Relaxed structures from a DFT study of Hf on Al's site in AlSb (F-43m)

They can include metastable forms, forms that only their symmetry keeps from distorting, and reference structures, such as a clean host or a free molecule. Many lattices were held, and may come from another functional.

A supercell with the defect (31 Al, 1 Hf and 32 Sb atoms, charge +1), relaxed in r2SCAN:
64
Lattice="0 12.3673 0 -12.3673 0 0 0 0 12.3673" pbc="T T T"
Al -3.125 3.129 0.024
Al -6.185 6.189 0.004
Al -9.238 9.239 0.021
Sb -4.646 1.536 1.537
Sb -10.821 7.713 1.54
Sb -10.756 1.603 1.608
Sb -7.718 4.649 1.555
Sb -1.546 4.648 1.555
Sb -4.648 7.721 1.56
Sb -7.718 10.816 1.551
Sb -1.608 10.753 1.602
Al -3.124 0.019 3.124
Al -6.177 3.091 3.088
Al -0.017 3.124 3.129
Al -9.272 6.185 3.095
Al -3.094 6.186 3.101
Al -12.344 9.235 3.122
Al -6.181 9.274 3.102
Al -9.238 12.344 3.13
Sb -1.545 1.543 4.648
Sb -7.719 1.559 4.647
Sb -4.639 4.635 4.635
Sb -7.728 7.727 4.637
Sb -10.821 10.814 4.646
Sb -10.815 4.652 4.65
Sb -1.554 7.725 4.654
Sb -4.647 10.819 4.655
Al -6.185 0.007 6.184
Al -9.273 3.098 6.184
Al -3.096 3.094 6.179
Al -6.187 6.176 6.177
Al -0.002 6.185 6.185
Al -9.271 9.268 6.181
Al -3.097 9.274 6.19
Al -0.001 12.36 6.181
Sb -10.82 1.54 7.713
Sb -4.65 1.559 7.721
Sb -7.729 4.637 7.73
Sb -1.555 4.646 7.716
Sb -10.812 7.716 7.719
Sb -4.641 7.717 7.719
Sb -7.717 10.812 7.714
Sb -1.546 10.82 7.727
Al -9.237 0.02 9.236
Al -12.346 3.121 9.234
Al -0.017 9.239 9.243
Al -3.13 12.347 9.24
Al -6.182 3.101 9.276
Al -9.274 6.177 9.273
Al -3.097 6.182 9.268
Al -6.183 9.262 9.261
Sb -7.715 1.542 10.819
Sb -1.611 1.609 10.758
Sb -10.821 4.636 10.82
Sb -4.648 4.655 10.821
Sb -7.72 7.716 10.81
Sb -1.544 7.712 10.817
Sb -10.755 10.762 10.76
Sb -4.647 10.808 10.811
Al -9.235 3.122 12.346
Al -3.126 9.233 12.341
Hf -0.001 0 12.365
Al -0.001 6.175 12.364
Al -6.183 12.355 12.361

A supercell with the defect (107 Al, 1 Hf and 108 Sb atoms, charge +1), relaxed in r2SCAN:
216
Lattice="0 18.5509 0 -18.5509 0 0 0 0 18.5509" pbc="T T T"
Al -12.354 0 0
Al -6.197 0 0
Hf 0 0 0
Al -9.275 3.095 0
Al -3.132 3.132 0.023
Al -6.194 6.194 0.005
Al 0 6.197 0
Al -15.456 9.276 0
Al -9.275 9.276 0
Al -3.094 9.276 0
Al -12.357 12.357 0.005
Al 0 12.354 0
Al -15.419 15.419 0.023
Al -9.275 15.457 0
Sb -10.818 1.547 1.547
Sb -4.655 1.548 1.549
Sb -7.733 4.64 1.547
Sb -1.548 4.654 1.549
Sb -17.004 7.733 1.547
Sb -10.819 7.732 1.548
Sb -4.64 7.732 1.547
Sb -13.911 10.818 1.547
Sb -7.732 10.819 1.548
Sb -1.547 10.818 1.547
Sb -17.003 13.896 1.549
Sb -10.819 13.911 1.547
Sb -13.897 17.002 1.549
Sb -7.733 17.004 1.547
Sb -16.942 1.609 1.61
Sb -13.896 4.655 1.553
Sb -4.655 13.896 1.553
Sb -1.61 16.941 1.61
Al -9.275 0 3.094
Al -3.132 0.024 3.132
Al -12.359 3.093 3.093
Al -6.194 3.1 3.1
Al -0.023 3.132 3.132
Al -15.458 6.192 3.093
Al -9.276 6.186 3.094
Al -3.1 6.194 3.1
Al -12.365 9.275 3.094
Al -6.186 9.276 3.094
Al 0 9.276 3.094
Al -15.451 12.357 3.1
Al -9.275 12.365 3.094
Al -3.093 12.359 3.093
Al -18.527 15.419 3.132
Al -12.357 15.451 3.1
Al -6.192 15.458 3.093
Al -15.419 18.528 3.132
Sb -7.733 1.546 4.64
Sb -10.82 4.639 4.64
Sb -4.64 4.64 4.64
Sb -13.912 7.731 4.64
Sb -7.73 7.73 4.639
Sb -1.547 7.732 4.64
Sb -17.005 10.818 4.64
Sb -10.821 10.821 4.639
Sb -4.64 10.82 4.64
Sb -13.911 13.911 4.64
Sb -7.731 13.911 4.64
Sb -10.819 17.004 4.64
Sb -1.548 1.548 4.655
Sb -13.896 1.553 4.655
Sb -16.998 4.655 4.655
Sb -1.553 13.896 4.655
Sb -17.003 17.002 4.655
Sb -4.655 16.998 4.655
Al -6.194 0.006 6.194
Al 0 0 6.197
Al -15.458 3.093 6.192
Al -9.276 3.094 6.186
Al -3.1 3.1 6.194
Al -12.366 6.185 6.185
Al -6.186 6.186 6.186
Al -0.005 6.194 6.194
Al -15.457 9.275 6.186
Al -9.275 9.276 6.185
Al -3.094 9.276 6.186
Al -18.545 12.357 6.194
Al -12.365 12.365 6.186
Al -6.185 12.366 6.185
Al -15.451 15.451 6.194
Al -9.275 15.457 6.186
Al -3.093 15.458 6.192
Al -12.357 18.546 6.194
Sb -17.004 1.547 7.733
Sb -10.819 1.547 7.732
Sb -4.64 1.546 7.733
Sb -13.912 4.639 7.731
Sb -7.73 4.639 7.73
Sb -1.547 4.64 7.733
Sb -17.004 7.732 7.732
Sb -10.821 7.73 7.73
Sb -4.639 7.73 7.73
Sb -13.912 10.821 7.73
Sb -7.73 10.821 7.73
Sb -1.548 10.819 7.732
Sb -17.005 13.911 7.733
Sb -10.821 13.912 7.73
Sb -4.64 13.911 7.731
Sb -13.911 17.004 7.733
Sb -7.732 17.003 7.732
Sb -1.547 17.004 7.733
Al -15.456 0 9.275
Al -9.275 0 9.275
Al -3.094 0 9.275
Al -12.365 3.094 9.275
Al -6.186 3.094 9.276
Al 0 3.095 9.275
Al -15.457 6.186 9.275
Al -9.275 6.185 9.275
Al -3.094 6.186 9.276
Al -12.366 9.276 9.275
Al -6.185 9.276 9.275
Al 0 9.276 9.275
Al -15.457 12.365 9.276
Al -9.275 12.366 9.275
Al -3.094 12.365 9.275
Al -12.365 15.457 9.276
Al -6.186 15.457 9.275
Al 0 15.457 9.275
Sb -13.911 1.546 10.819
Sb -7.732 1.547 10.819
Sb -1.547 1.547 10.818
Sb -17.005 4.64 10.819
Sb -10.821 4.639 10.821
Sb -4.64 4.639 10.82
Sb -13.912 7.73 10.821
Sb -7.73 7.73 10.821
Sb -1.548 7.732 10.819
Sb -17.004 10.819 10.819
Sb -10.821 10.821 10.821
Sb -4.639 10.821 10.821
Sb -13.912 13.911 10.82
Sb -7.73 13.912 10.821
Sb -1.547 13.911 10.819
Sb -17.004 17.004 10.818
Sb -10.819 17.003 10.819
Sb -4.64 17.004 10.819
Al -12.357 0.006 12.357
Al 0 0 12.354
Al -15.451 3.1 12.357
Al -9.275 3.094 12.365
Al -3.093 3.093 12.359
Al -18.545 6.194 12.357
Al -12.365 6.186 12.365
Al -6.185 6.185 12.366
Al -15.457 9.276 12.365
Al -9.275 9.276 12.366
Al -3.094 9.275 12.365
Al -12.366 12.366 12.366
Al -6.186 12.365 12.365
Al -0.005 12.357 12.357
Al -15.458 15.458 12.359
Al -9.276 15.457 12.365
Al -3.1 15.451 12.357
Al -6.194 18.546 12.357
Sb -17.003 1.548 13.897
Sb -10.819 1.546 13.911
Sb -4.655 1.553 13.896
Sb -13.911 4.64 13.911
Sb -7.731 4.639 13.912
Sb -1.553 4.655 13.896
Sb -17.005 7.732 13.911
Sb -10.821 7.73 13.912
Sb -4.64 7.731 13.912
Sb -13.912 10.82 13.912
Sb -7.73 10.821 13.912
Sb -1.547 10.818 13.911
Sb -16.998 13.896 13.896
Sb -10.82 13.911 13.912
Sb -4.64 13.911 13.911
Sb -13.896 16.998 13.896
Sb -7.733 17.004 13.911
Sb -1.548 17.002 13.897
Al -15.419 0.024 15.419
Al -18.527 3.132 15.419
Al -0.023 15.419 15.419
Al -3.132 18.528 15.419
Al -9.275 0 15.456
Al -12.357 3.1 15.451
Al -6.192 3.093 15.458
Al -15.451 6.194 15.451
Al -9.275 6.186 15.457
Al -3.093 6.192 15.458
Al -12.365 9.276 15.457
Al -6.186 9.275 15.457
Al 0 9.276 15.456
Al -15.458 12.359 15.458
Al -9.276 12.365 15.457
Al -3.1 12.357 15.451
Al -12.359 15.458 15.458
Al -6.194 15.451 15.451
Sb -1.61 1.609 16.942
Sb -16.942 16.941 16.942
Sb -13.897 1.548 17.003
Sb -7.733 1.547 17.004
Sb -10.819 4.64 17.005
Sb -17.003 4.654 17.003
Sb -4.655 4.655 16.998
Sb -13.911 7.732 17.005
Sb -7.732 7.732 17.004
Sb -1.547 7.733 17.004
Sb -17.004 10.818 17.004
Sb -10.819 10.819 17.004
Sb -4.64 10.818 17.005
Sb -13.896 13.896 16.998
Sb -7.733 13.911 17.005
Sb -1.548 13.896 17.003
Sb -10.818 17.004 17.004
Sb -4.655 17.002 17.003
Al -15.419 3.132 18.527
Al -12.357 6.194 18.545
Al -6.194 12.357 18.545
Al -3.132 15.419 18.527

A supercell with the defect (31 Al, 1 Hf and 32 Sb atoms, charge +1), relaxed in HSE06 with r2SCAN's correction to the forces for the k-mesh:
64
Lattice="0 12.3073 0 -12.3073 0 0 0 0 12.3073" pbc="T T T"
Al -3.113 3.112 0.022
Al -6.153 6.154 0
Al -9.194 9.192 0.022
Al -6.153 12.302 0
Hf -0.001 12.306 -0.001
Sb -4.625 1.536 1.537
Sb -7.682 4.624 1.544
Sb -1.539 4.624 1.538
Sb -10.768 7.68 1.538
Sb -4.624 7.681 1.545
Sb -7.683 10.764 1.541
Sb -10.702 1.603 1.605
Sb -1.607 10.701 1.608
Al -3.112 0.024 3.113
Al -6.153 3.078 3.078
Al -0.023 3.112 3.112
Al -9.226 6.153 3.08
Al -3.08 6.152 3.08
Al -12.283 9.193 3.112
Al -6.153 9.225 3.081
Al -9.195 12.282 3.113
Sb -7.682 1.543 4.625
Sb -1.538 1.539 4.626
Sb -10.762 4.623 4.625
Sb -4.615 4.611 4.613
Sb -7.688 7.686 4.616
Sb -1.544 7.68 4.625
Sb -10.768 10.765 4.626
Sb -4.625 10.761 4.626
Al -6.151 6.148 6.15
Al -9.227 3.078 6.153
Al -3.08 3.08 6.153
Al 0.001 6.152 6.153
Al -9.224 9.223 6.151
Al -3.08 9.224 6.153
Al -6.153 12.306 6.153
Al 0 12.305 6.153
Sb -10.768 1.536 7.682
Sb -4.625 1.543 7.682
Sb -7.688 4.611 7.688
Sb -1.546 4.625 7.682
Sb -10.76 7.678 7.681
Sb -4.617 7.685 7.687
Sb -7.681 10.76 7.681
Sb -1.539 10.765 7.683
Al -9.193 0.021 9.193
Al -12.283 3.112 9.192
Al -6.154 3.078 9.227
Al -9.222 6.149 9.223
Al -3.081 6.153 9.226
Al -6.152 9.223 9.223
Al -0.021 9.192 9.193
Al -3.112 12.282 9.194
Sb -1.605 1.605 10.701
Sb -10.702 10.701 10.702
Sb -7.682 1.535 10.77
Sb -10.767 4.623 10.766
Sb -4.627 4.624 10.762
Sb -7.681 7.68 10.761
Sb -1.539 7.681 10.767
Sb -4.625 10.764 10.766
Al -9.194 3.112 12.283
Al 0.001 6.152 12.305
Al -3.111 9.194 12.284

A supercell with the defect (31 Al, 1 Hf and 32 Sb atoms, charge +1), relaxed in PBEsol with r2SCAN's correction to the forces for the k-mesh:
64
Lattice="0 12.3379 0 -12.3379 0 0 0 0 12.3379" pbc="T T T"
Al -6.169 0 0
Hf 0 0 0
Al -3.119 3.12 0.021
Al -6.169 6.169 0
Al 0 6.169 0
Al -9.218 9.218 0.021
Sb -4.638 1.543 1.543
Sb -1.543 4.637 1.543
Sb -10.795 7.7 1.543
Sb -7.701 10.795 1.543
Sb -10.738 1.6 1.6
Sb -7.7 4.638 1.552
Sb -4.638 7.7 1.552
Sb -1.6 10.738 1.6
Al -3.119 0.022 3.119
Al -6.166 3.089 3.089
Al -0.021 3.12 3.119
Al -9.249 6.171 3.089
Al -3.089 6.167 3.089
Al -12.316 9.218 3.119
Al -6.171 9.249 3.089
Al -9.218 12.316 3.119
Sb -1.543 1.543 4.638
Sb -7.7 1.552 4.638
Sb -10.786 4.638 4.638
Sb -4.63 4.63 4.63
Sb -7.708 7.708 4.63
Sb -1.552 7.7 4.638
Sb -10.795 10.795 4.638
Sb -4.638 10.786 4.638
Al -6.169 0 6.169
Al 0 0 6.169
Al -9.249 3.089 6.171
Al -3.089 3.089 6.166
Al -6.169 6.169 6.169
Al 0 6.169 6.169
Al -9.249 9.249 6.166
Al -3.089 9.249 6.171
Sb -10.795 1.543 7.701
Sb -4.638 1.552 7.7
Sb -7.708 4.63 7.708
Sb -1.552 4.638 7.7
Sb -10.786 7.7 7.7
Sb -4.63 7.708 7.708
Sb -7.7 10.786 7.7
Sb -1.543 10.795 7.701
Al -9.218 0.022 9.218
Al -12.316 3.12 9.218
Al -6.171 3.089 9.249
Al -9.249 6.167 9.249
Al -3.089 6.171 9.249
Al -6.166 9.249 9.249
Al -0.021 9.218 9.218
Al -3.119 12.316 9.218
Sb -1.6 1.6 10.738
Sb -10.738 10.738 10.738
Sb -7.701 1.543 10.795
Sb -10.795 4.637 10.795
Sb -4.638 4.638 10.786
Sb -7.7 7.7 10.786
Sb -1.543 7.7 10.795
Sb -4.638 10.795 10.795
Al -9.218 3.12 12.316
Al -3.119 9.218 12.316
